Within vdW-DF, rutile (TiO2) (+3.6% shear strain between [110] and [001]) is found to have a calculated lowest direct bandgap of 1.743 eV. Experimentally, unstrained TiO2 (rutile, P42/mnm) has a smallest direct gap of 3.2 eV. NaCuCl2 (R-3m) was studied in r²SCAN, where its calculated lowest direct bandgap equals 2.095 eV. TaVO5 (P21/m) (+3% biaxial strain in the (010) plane) was studied in GGA-PBEsol, where its calculated lowest direct bandgap equals 1.779 eV. CsNaCl2 (R-3m) (+1.5% biaxial strain in the (0001) plane) was studied in HSE06@PBE, where its calculated lowest direct bandgap equals 5.803 eV. Within GGA-PBE, alpha-PbO2-type SnO2 (Pbcn) (remark: doubtful) is found to have a calculated lowest direct bandgap of 1.113 eV. Measurements on SnO2 (Pbcn) find a band gap of 3.74 eV (film, optical transmission). Mg2GeSiN4 (Pc) (+3.6% uniaxial strain along [100]) was studied in GGA-PBEsol, where its calculated lowest direct bandgap equals 3.432 eV. Within PBE+D2, MgZnO2 (Cm) is found to have a calculated lowest direct bandgap of 2.062 eV. In the lab, MgZnO2 (alloy, P63mc) shows a band gap of 4.5 eV (film). Within GGA-PBEsol, a nanosheet of Sc2PCl2I (-1.5% biaxial strain in its plane) is found to have a calculated lowest direct bandgap of 0.799 eV. Within GGA-PBEsol, Mg4ZnCdO6 (Pm) (+1% biaxial strain in the (001) plane) is found to have a calculated lowest direct bandgap of 2.367 eV. Within r²SCAN, Ga2InP3 (P3m1) (-2.25% biaxial strain in the (0001) plane, other dimensions held) is found to have a calculated lowest direct bandgap of 1.603 eV. Within HSE06@PBE, CdMgZn2Se4 (P-42m) is found to have a calculated lowest direct bandgap of 2.103 eV. ZrO2 (P42/nmc) (+0.75% biaxial strain in the (110) plane) was studied in GW (G₀W₀@PBE), where its calculated lowest direct bandgap equals 5.554 eV. Experimentally, ZrO2 (tetragonal, P42/nmc) has a smallest direct gap of 5.87 eV (film, nanostructure, 5 nm layers in Al2O3 nanolaminate, Al2O3 absorption subtracted, optical transmission and reflection). Within GW (G₀W₀@PBE), MgCdZnO3 (P3m1) is found to have a calculated lowest direct bandgap of 2.372 eV. Cd2SSe (P-4m2) (-1.5% biaxial strain in the (110) plane) was studied in HSE06@PBE, where its calculated lowest direct bandgap equals 1.500 eV. Within PBE0@PBE, Cd2Zn2S3Se (P3m1) (+1.5% biaxial strain in the (0001) plane) is found to have a calculated lowest direct bandgap of 2.959 eV. Within PBE+D3(BJ), ZnHgI4 (P-4m2) is found to have a calculated lowest direct bandgap of 1.540 eV. MoSeTe (Pm) (+1.6% biaxial strain in the (001) plane) was studied in HSE06@PBE, where its calculated lowest direct bandgap equals 1.231 eV. Cu2InAlO4 (P-3m1) was studied in revPBE, where its calculated lowest direct bandgap equals 1.253 eV. KLaTi2O6 (Pmm2) was studied in HSE, where its calculated lowest direct bandgap equals 3.698 eV. Within r2SCAN+D3(BJ), Ga3AlN4 (R-3m) is found to have a calculated lowest direct bandgap of 1.994 eV. Experiment gives Ga3AlN4 (alloy, P63mc) a band gap of 3.95 eV (film, 106 nm, 300 K, spectroscopic ellipsometry). Within optB88-vdW, K2TaNbO6 (P4mm) (-1.5% uniaxial strain along [100]) is found to have a calculated lowest direct bandgap of 2.355 eV. Within r2SCAN+D3(BJ), SnSi2C3 (P3m1) is found to have a calculated lowest direct bandgap of 2.807 eV. RbNbSe3 (Amm2) was studied in HSEsol, where its calculated lowest direct bandgap equals 1.297 eV. LaLuSc2O6 (I-42m) was studied in HSE, where its calculated lowest direct bandgap equals 4.882 eV. Within r2SCANh, In2GaAlAs4 (R3m) is found to have a calculated lowest direct bandgap of 0.875 eV. Within GGA-PBEsol, Hf3GeO8 (P-43m) is found to have a calculated lowest direct bandgap of 4.153 eV. Within HSE06@PBE, hexagonal ZnS (+2% biaxial strain in the (10-10) plane) is found to have a calculated lowest direct bandgap of 2.952 eV. Experiment gives unstrained ZnS (2H, P63mc) a band gap of 3.91 eV (2 K, gap at Gamma). Within HSEsol, Sr2MgWO6 (Fm-3m) is found to have a calculated lowest direct bandgap of 4.248 eV. As measured, Sr2MgWO6 (I4/m) has an optical gap of 3.6 eV (at room temperature, from the onset of optical absorption). Within HSEsol, Ca3In2As4 (Pnnm) (-1.5% biaxial strain in the (010) plane) is found to have a calculated lowest direct bandgap of 0.873 eV. Mg2ZnO3 (P-3m1) (+2.4% biaxial strain in the (0001) plane) was studied in HSE06@PBE, where its calculated lowest direct bandgap equals 5.157 eV. GaAl2AsSb2 (Imm2) was studied in GW (G₀W₀@PBE), where its calculated lowest direct bandgap equals 1.303 eV. Within GGA-PBEsol, cubic Na2WO4 is found to have a calculated lowest direct bandgap of 4.936 eV.